First-principles data

compound, space group, experimental value, method, result
α-trimagnesium dibismuthide, -, -, GW (G0W0@HSE06), computed direct band gap 0.56 eV; VBM quasiparticle weight Z 0.76; quasiparticle weight at the conduction band minimum 0.76
UGeO4, I41/amd, -, hybrid DFT (HSE06), computed direct band gap 3.07 eV
Zn2Fe7O12, I41/amd, -, hybrid DFT (HSE06), computed direct band gap 2.44 eV
PtSnSe, Pca21, -, hybrid DFT (HSE06), computed direct band gap 0.90 eV; computed electronic band gap Eg with SOC included 0.67 eV; computed SOC-corrected minimum direct gap 0.91 eV
C23H40N2O5, P1, -, hybrid DFT (HSE06), computed direct band gap 4.94 eV; computed electronic band gap Eg with SOC included 4.94 eV
sulvanite-type Cu3TaSe4, P-43m, "band gap = 2.36 eV (powder, optical measurement)", hybrid DFT (HSE06), computed direct band gap 3.03 eV; computed electronic band gap Eg with SOC included 2.43 eV; computed SOC-corrected minimum direct gap 3.01 eV
BaPdSeO6, P312, -, hybrid DFT (HSE06), computed direct band gap 3.24 eV; computed electronic band gap Eg with SOC included 3.19 eV
ordered InSb0.5As0.5, P-4m2, "InSb0.5As0.5 (alloy, zinc blende, F-43m): band gap = 0.11 eV (film, 5 K, magneto-infrared transmission)", GW (G0W0@HSE06), computed direct band gap 0.22 eV; VBM quasiparticle weight Z 0.76; quasiparticle weight at the conduction band minimum 0.77